DFT results

PET-MAD-S 1.6 (machine-learned potential) run on titanium niobium nitride (TiNbN2) (P4/mmm, tetragonal), +1.5% biaxial strain in the (001) plane, other dimensions held finished: total energy per atom referenced to zero strain = 9.011 meV atom⁻¹, avg. in-plane stress (+ = tension) = 9.020 GPa
optB86b-vdW run on bcc sodium finished: atomic volume = 36.5 A^3/atom [measured: volume = 37.98 Å³/atom (78 K, diffraction)]